EV93 run on calcium ferrite-type CaAl2O4 in Pnma, at 16 GPa finished: directionally averaged hole effective mass (harmonic mean) = 1.422 mₑ
TM run on WSe2 in P-6m2, -1.5% biaxial strain in the (0001) plane (remark: doubtful) finished: directionally averaged hole effective mass (harmonic mean) = 0.605 mₑ; vs experiment: WSe2 (single layer, P63/mmc): hole mass = 0.54 m_e (monolayer, film, ARPES)
DFT-PBEsol run on Sr3Ga2O6 in I4/mmm finished: directionally averaged hole effective mass (harmonic mean) = 1.074 mₑ
MS2 run on h-BN in #194, (0001) biaxial strain, ε_∥ = -4.5%, ε_⊥ = 0 (remark: doubtful) finished: directionally averaged hole effective mass (harmonic mean) = 0.969 mₑ